Calculated properties

According to Stillinger-Weber (force field), ordered Cd0.8Zn0.2Se0.4Te0.6 in Imm2 has a cell volume per atom of 30.2 A^3/atom.
According to vdW-DF-C09, InGa7P5As3 in Cm has a cell volume per atom of 22.3 A^3/atom.
According to PBEsol, ZrTa3C4 in C2/m has a cell volume per atom of 11.3 A^3/atom.
According to SevenNet-l3i5 (machine-learned potential), TlNbO3 (thallium metaniobate) in Pbcm has a cell volume per atom of 19.5 A^3/atom.
At the PBE level, IrCoSi4 in P4/mmm shows a cell volume per atom of 14.2 A^3/atom.
According to PBE, MgZn2Se3 in P3m1 has a cell volume per atom of 24.7 A^3/atom.
According to SevenNet-l3i5 (machine-learned potential), Ru in Im-3m has a cell volume per atom of 13.8 A^3/atom. When Ru (P63/mmc) is measured, the volume is 13.55 Å³/atom (diffraction).
At the PET-OMat-S (machine-learned potential) level, ordered In0.5Al0.5GaS3 in Cm (-1.5% uniaxial deformation along [010]) shows a cell volume per atom of 20.7 A^3/atom.
According to PBE, ErCo9Si4 in I4/mcm has a cell volume per atom of 12.0 A^3/atom.
According to rev-vdW-DF2, Ge4SSe3 in Pm (at 6 GPa) has a cell volume per atom of 20.0 A^3/atom.
According to r2SCAN+D4, K3NaTe2O6 in P-3 has a cell volume per atom of 18.0 A^3/atom.
According to PBE, B1 lead monosulfide (+2.4% uniaxial deformation along [111]) has a cell volume per atom of 27.3 A^3/atom. In experiments on unstrained PbS (Fm-3m), the volume is 26.06 Å³/atom (250 K, diffraction).